Relaxed structures from a DFT study of Y on Pb's site in PbS (Fm-3m)

They can include metastable forms and reference structures, such as a clean host or a free molecule. Learned potentials proposed many of the starting structures, and made any amorphous part.

A periodic cell (Pb26S27Y, charge +1), relaxed in r2SCAN+rVV10:
54
Lattice="8.9129 0 -8.9129 0 8.9129 -8.9129 8.9129 8.9129 0" pbc="T T T"
S 8.905 8.91 -15.043
S 11.888 11.876 -14.862
Pb 14.851 11.895 -14.858
S 14.864 14.859 -14.874
Pb 11.895 14.855 -14.849
Pb 8.915 2.982 -11.881
S 8.904 5.948 -11.88
S 5.945 8.912 -11.891
Pb 8.91 8.916 -11.895
S 11.876 8.913 -11.88
S 8.91 11.874 -11.871
Pb 11.887 11.89 -11.889
S 14.856 11.877 -11.892
Pb 8.923 14.847 -11.876
Pb 14.855 14.849 -11.893
S 11.872 14.86 -11.884
S 8.916 2.758 -8.917
Pb 5.95 2.976 -8.919
Pb 11.877 2.977 -8.917
Pb 2.976 5.933 -8.91
S 5.957 5.946 -8.929
S 11.867 5.946 -8.917
Pb 8.919 5.96 -8.91
S 2.788 8.907 -8.932
Pb 5.935 8.913 -8.92
S 8.916 8.912 -8.921
Pb 11.898 8.918 -8.911
S 15.039 8.915 -8.91
S 5.963 11.878 -8.924
Pb 8.915 11.888 -8.919
S 11.873 11.876 -8.912
Pb 5.952 14.854 -8.91
S 8.916 15.057 -8.921
S 5.954 2.967 -5.956
Pb 8.912 2.976 -5.951
S 8.918 5.946 -5.969
S 5.957 8.915 -5.96
S 8.922 11.876 -5.963
Pb 2.979 2.979 -5.936
Pb 0.005 5.94 -5.944
S 2.973 5.943 -5.95
Pb 5.945 5.934 -5.938
Pb 2.992 8.916 -5.93
Pb 8.921 8.916 -5.938
S 11.884 8.911 -5.947
Pb 14.846 8.913 -5.937
Pb 2.985 0.001 -2.985
S 2.966 2.967 -2.969
Pb 5.937 2.977 -2.979
Pb 2.978 5.936 -2.974
S 5.941 5.947 -2.981
Pb 5.924 8.915 -2.991
S 8.926 8.914 -2.795
Y 8.911 8.908 -0.002

A periodic cell (Pb63S64Y, charge +1), relaxed in r2SCAN+rVV10:
128
Lattice="-11.8838 0 11.8838 0 11.8838 11.8838 -11.8838 11.8838 0" pbc="T T T"
Pb -2.974 2.971 0.002
Pb -5.942 5.942 0.003
Pb -8.908 8.911 0.003
Y -11.885 11.883 0.003
S -11.885 11.883 2.782
Pb -5.941 2.976 2.978
S -2.969 2.968 2.97
Pb -8.907 5.943 2.978
S -5.941 5.941 2.971
Pb -2.975 5.941 2.978
Pb -11.883 8.913 2.977
S -8.914 8.915 2.972
Pb -5.941 8.909 2.978
Pb -14.853 11.883 2.971
Pb -8.916 11.883 2.971
Pb -11.884 14.854 2.976
Pb -5.942 0 5.944
Pb -8.908 2.975 5.944
S -5.942 2.968 5.943
Pb -2.977 2.977 5.943
Pb -11.884 5.942 5.944
S -8.914 5.942 5.945
Pb -5.941 5.942 5.944
S -2.968 5.942 5.944
S -11.883 8.921 5.941
Pb -8.907 8.91 5.945
S -5.941 8.915 5.945
Pb -2.974 8.909 5.944
S -14.846 11.884 5.94
S -8.921 11.883 5.937
Pb -5.942 11.884 5.944
S -11.884 14.846 5.941
Pb -11.884 17.826 5.944
Pb -11.885 11.883 5.978
Pb -11.884 2.972 8.911
S -8.916 2.968 8.917
Pb -5.943 2.976 8.909
S -11.884 5.935 8.919
Pb -8.909 5.941 8.912
S -5.942 5.942 8.918
Pb -2.975 5.943 8.909
S -14.853 8.913 8.916
Pb -11.883 8.9 8.903
S -8.914 8.913 8.918
Pb -5.941 8.91 8.911
S -2.968 8.915 8.918
Pb 0.001 8.91 8.911
Pb -20.796 11.883 8.915
S -17.828 11.883 8.923
Pb -14.871 11.884 8.899
S -11.882 11.883 8.888
Pb -8.902 11.883 8.904
S -5.935 11.883 8.922
Pb -2.969 11.883 8.917
S -14.854 14.853 8.915
Pb -11.884 14.867 8.902
S -8.915 14.853 8.916
S -11.884 17.831 8.919
S -11.883 2.786 11.885
S -14.85 5.934 11.886
S -8.917 5.935 11.887
Pb -11.883 5.969 11.886
S -17.828 8.921 11.886
Pb -14.867 8.9 11.886
S -11.884 8.894 11.886
Pb -8.899 8.899 11.887
S -5.939 8.921 11.887
Pb -2.974 8.912 11.887
S -20.988 11.883 11.883
Pb -17.791 11.883 11.883
S -14.881 11.883 11.887
Pb -11.884 11.884 11.886
S -8.886 11.883 11.883
Pb -5.976 11.883 11.886
S -2.78 11.883 11.886
S -17.828 14.846 11.885
S -5.939 14.846 11.886
Pb -20.793 14.856 11.886
Pb -14.868 14.867 11.884
S -11.884 14.872 11.886
Pb -8.9 14.867 11.886
Pb -17.826 17.825 11.887
S -14.85 17.831 11.886
Pb -11.883 17.797 11.885
S -8.917 17.831 11.887
S -11.883 20.98 11.885
S -17.833 11.883 14.848
S -5.939 11.883 14.848
S -11.883 5.935 14.853
S -14.852 8.914 14.856
Pb -11.882 8.9 14.871
S -8.913 8.913 14.857
Pb -14.865 11.883 14.867
S -11.886 11.883 14.882
Pb -8.898 11.883 14.873
S -20.799 14.851 14.855
Pb -17.825 14.858 14.861
S -14.853 14.853 14.854
Pb -11.883 14.866 14.869
S -8.914 14.853 14.856
Pb -20.791 17.824 14.862
S -17.825 17.825 14.855
Pb -14.859 17.826 14.862
S -11.883 17.832 14.853
Pb -17.824 20.791 14.862
S -14.852 20.798 14.855
S -11.883 8.921 17.83
S -14.847 11.884 17.834
Pb -11.882 11.883 17.792
S -8.921 11.883 17.83
S -11.884 14.846 17.83
Pb -20.792 14.857 17.828
S -17.826 14.852 17.827
Pb -14.86 14.858 17.827
S -20.798 17.825 17.829
Pb -17.825 17.825 17.828
S -14.852 17.826 17.828
Pb -20.791 20.792 17.829
S -17.825 20.799 17.828
Pb -14.859 20.791 17.828
Pb -17.826 14.857 20.793
S -14.853 14.852 20.8
Pb -20.792 17.826 20.796
S -17.825 17.825 20.801
Pb -14.859 17.824 20.794
S -20.798 20.798 20.802
Pb -17.826 20.792 20.795
S -11.882 11.883 20.989

A periodic cell (Pb26S27Y, charge +1), relaxed in HSE06:
54
Lattice="8.9129 0 -8.9129 0 8.9129 -8.9129 8.9129 8.9129 0" pbc="T T T"
S 8.905 8.91 -15.043
S 11.888 11.876 -14.862
Pb 14.851 11.895 -14.858
S 14.864 14.859 -14.874
Pb 11.895 14.855 -14.849
Pb 8.915 2.982 -11.881
S 8.904 5.948 -11.88
S 5.945 8.912 -11.891
Pb 8.91 8.916 -11.895
S 11.876 8.913 -11.88
S 8.91 11.874 -11.871
Pb 11.887 11.89 -11.889
S 14.856 11.877 -11.892
Pb 8.923 14.847 -11.876
Pb 14.855 14.849 -11.893
S 11.872 14.86 -11.884
S 8.916 2.758 -8.917
Pb 5.95 2.976 -8.919
Pb 11.877 2.977 -8.917
Pb 2.976 5.933 -8.91
S 5.957 5.946 -8.929
S 11.867 5.946 -8.917
Pb 8.919 5.96 -8.91
S 2.788 8.907 -8.932
Pb 5.935 8.913 -8.92
S 8.916 8.912 -8.921
Pb 11.898 8.918 -8.911
S 15.039 8.915 -8.91
S 5.963 11.878 -8.924
Pb 8.915 11.888 -8.919
S 11.873 11.876 -8.912
Pb 5.952 14.854 -8.91
S 8.916 15.057 -8.921
S 5.954 2.967 -5.956
Pb 8.912 2.976 -5.951
S 8.918 5.946 -5.969
S 5.957 8.915 -5.96
S 8.922 11.876 -5.963
Pb 2.979 2.979 -5.936
Pb 0.005 5.94 -5.944
S 2.973 5.943 -5.95
Pb 5.945 5.934 -5.938
Pb 2.992 8.916 -5.93
Pb 8.921 8.916 -5.938
S 11.884 8.911 -5.947
Pb 14.846 8.913 -5.937
Pb 2.985 0.001 -2.985
S 2.966 2.967 -2.969
Pb 5.937 2.977 -2.979
Pb 2.978 5.936 -2.974
S 5.941 5.947 -2.981
Pb 5.924 8.915 -2.991
S 8.926 8.914 -2.795
Y 8.911 8.908 -0.002

A periodic cell (Pb26S27Y, net moment 1 μB), relaxed in HSE06:
54
Lattice="8.9129 0 -8.9129 0 8.9129 -8.9129 8.9129 8.9129 0" pbc="T T T"
S 8.916 8.919 -15.046
S 11.886 11.867 -14.857
Pb 14.854 11.903 -14.858
S 14.863 14.868 -14.874
Pb 11.9 14.838 -14.845
Pb 8.913 2.989 -11.884
S 8.904 5.959 -11.879
S 5.947 8.913 -11.889
Pb 8.91 8.915 -11.896
S 11.869 8.915 -11.871
S 8.91 11.861 -11.869
Pb 11.887 11.901 -11.89
S 14.853 11.869 -11.889
Pb 8.923 14.838 -11.883
Pb 14.853 14.839 -11.894
S 11.874 14.865 -11.883
S 8.922 2.754 -8.912
Pb 5.948 2.986 -8.915
Pb 11.884 2.99 -8.915
Pb 8.92 5.95 -8.914
S 5.954 5.957 -8.929
S 11.864 5.964 -8.915
S 2.784 8.919 -8.919
Pb 5.936 8.915 -8.923
S 8.916 8.912 -8.918
Pb 11.898 8.917 -8.91
S 15.041 8.904 -8.921
S 5.965 11.863 -8.925
Pb 8.918 11.887 -8.919
S 11.872 11.866 -8.916
Pb 5.951 14.84 -8.909
Pb 11.887 14.838 -8.913
S 8.906 15.067 -8.928
S 5.957 2.957 -5.955
S 2.97 5.955 -5.951
S 8.918 5.962 -5.973
S 5.96 8.913 -5.963
S 11.885 8.91 -5.953
S 8.922 11.867 -5.963
Pb 5.936 0.001 -5.936
Pb 2.984 2.989 -5.941
Pb 8.913 2.987 -5.947
Pb 5.946 5.923 -5.942
Pb 2.99 8.914 -5.925
Pb 8.924 8.915 -5.938
Pb 8.918 14.842 -5.944
S 2.965 2.959 -2.966
Pb 5.94 2.989 -2.984
Pb 2.976 5.931 -2.976
S 5.937 5.956 -2.98
Pb 5.924 8.916 -2.991
Pb 11.898 8.91 -2.987
S 8.914 8.905 -2.788
Y 8.911 8.911 -0.003

A periodic cell (Pb26S27Y, charge +1), relaxed in DD-RSH-CAM with forces of up to 0.10 eV/Å left:
54
Lattice="8.9129 0 -8.9129 0 8.9129 -8.9129 8.9129 8.9129 0" pbc="T T T"
S 8.908 8.908 -15.06
S 11.886 11.869 -14.863
Pb 14.852 11.89 -14.855
S 14.866 14.862 -14.879
Pb 11.894 14.842 -14.847
Pb 8.913 2.974 -11.88
S 8.907 5.948 -11.879
S 5.947 8.913 -11.885
Pb 8.912 8.914 -11.903
S 11.875 8.915 -11.879
S 8.912 11.874 -11.872
Pb 11.893 11.893 -11.895
S 14.859 11.872 -11.886
Pb 14.853 14.844 -11.89
Pb 8.918 14.856 -11.878
S 11.868 14.86 -11.882
S 8.916 2.748 -8.919
Pb 5.956 2.983 -8.917
Pb 11.874 2.978 -8.914
Pb 2.973 5.939 -8.912
Pb 8.92 5.949 -8.91
S 11.868 5.95 -8.916
S 5.956 5.955 -8.926
S 2.782 8.91 -8.922
Pb 5.926 8.915 -8.917
S 8.913 8.911 -8.916
Pb 11.902 8.914 -8.917
S 15.054 8.912 -8.911
S 5.959 11.87 -8.924
Pb 8.912 11.892 -8.912
S 11.875 11.871 -8.917
Pb 5.952 14.844 -8.917
S 8.91 15.073 -8.922
S 5.959 2.967 -5.961
Pb 8.914 2.981 -5.958
S 2.97 5.951 -5.953
S 8.918 5.953 -5.97
S 5.953 8.912 -5.964
S 11.883 8.909 -5.955
S 8.922 11.871 -5.958
Pb 5.938 0.005 -5.933
Pb 2.979 2.987 -5.936
Pb 5.944 5.935 -5.934
Pb 2.992 8.916 -5.929
Pb 8.914 8.919 -5.924
Pb 8.921 14.845 -5.946
Pb 2.977 -0.001 -2.977
S 2.959 2.966 -2.963
Pb 5.935 2.985 -2.982
Pb 2.985 5.936 -2.975
S 5.941 5.951 -2.98
Pb 5.93 8.912 -2.997
S 8.921 8.913 -2.785
Y 8.923 8.914 -0.013

A periodic cell (Pb26S27Y, net moment 1 μB), relaxed in DD-RSH-CAM:
54
Lattice="8.9129 0 -8.9129 0 8.9129 -8.9129 8.9129 8.9129 0" pbc="T T T"
S 8.916 8.919 -15.056
S 11.886 11.868 -14.857
Pb 14.854 11.903 -14.858
S 14.864 14.868 -14.874
Pb 11.9 14.838 -14.845
Pb 8.913 2.987 -11.882
S 8.904 5.958 -11.879
S 5.946 8.913 -11.89
Pb 8.911 8.915 -11.903
S 11.869 8.915 -11.871
S 8.91 11.862 -11.87
Pb 11.887 11.901 -11.89
S 14.853 11.87 -11.888
Pb 8.923 14.839 -11.881
Pb 14.853 14.839 -11.895
S 11.874 14.866 -11.883
S 8.921 2.744 -8.912
Pb 5.95 2.983 -8.915
Pb 11.882 2.988 -8.915
Pb 8.92 5.943 -8.914
S 5.954 5.956 -8.93
S 11.864 5.963 -8.915
S 2.774 8.919 -8.92
Pb 5.929 8.915 -8.923
S 8.916 8.912 -8.918
Pb 11.904 8.917 -8.911
S 15.051 8.904 -8.921
S 5.964 11.864 -8.925
Pb 8.917 11.894 -8.919
S 11.872 11.868 -8.916
Pb 5.953 14.841 -8.909
Pb 11.885 14.84 -8.913
S 8.907 15.078 -8.927
S 5.957 2.957 -5.956
S 2.97 5.955 -5.951
S 8.919 5.96 -5.972
S 5.96 8.913 -5.963
S 11.886 8.91 -5.952
S 8.922 11.868 -5.963
Pb 5.938 0.001 -5.939
Pb 2.985 2.988 -5.941
Pb 8.913 2.985 -5.949
Pb 5.946 5.924 -5.942
Pb 2.989 8.914 -5.925
Pb 8.923 8.915 -5.931
Pb 8.919 14.844 -5.946
S 2.964 2.959 -2.966
Pb 5.939 2.988 -2.984
Pb 2.976 5.931 -2.975
S 5.938 5.956 -2.98
Pb 5.925 8.916 -2.991
Pb 11.896 8.91 -2.985
S 8.914 8.905 -2.779
Y 8.911 8.911 -0.003
